Calculated properties

crystal & space group & system & method & remark & result & experiment \\
\hline
Al3B5N8 & Cm & +1% uniaxial strain along [100] & GGA-PBEsol & - & mean electron effective mass 0.42 m_e & - \\
ZrSe₂ (zirconium diselenide) & No. 164 & +2% uniaxial deformation along [1-100] & HSE & doubtful: the step to a band edge, which was taken from another method's bands, may not hold here & theoretical band gap 0.61 eV & unstrained ZrSe2 (P-3m1): band gap 1.12 eV (single crystal, optical absorption) \\